Computed values

compound & space group & system & functional & remark & calculated band gap [eV] & experiment \\
\hline
MgGeN2 & P3m1 & - & LDA & - & 0.26 & MgGeN2 (Pna21): band gap = 4.28 eV (film, optical transmittance) \\
YPd2Ge2 & I4/mmm & +1% strain along the [100] axis, no transverse cell relaxation & HSE & - & 0.00 & - \\
Cd2Hg2SSe2Te & C2 & - & r²SCAN & - & 0.27 & - \\
Pd2Cl5F3 & Cm & -1.2% biaxial strain in the (001) plane & HSE & - & 1.25 & - \\
GeSi3 & R-3 & uniaxial strain ∥ [0001]: -0.5% & HSE & doubtful & 0.39 & - \\
Cu2FeI4 & I-42m & - & LDA+U & - & 1.84 & - \\
InAlSb2 & P3m1 & - & SCAN & - & 0.56 & - \\
GaMoO4F & P4/nmm & - & GW (G0W0@HSE06) & - & 5.92 & - \\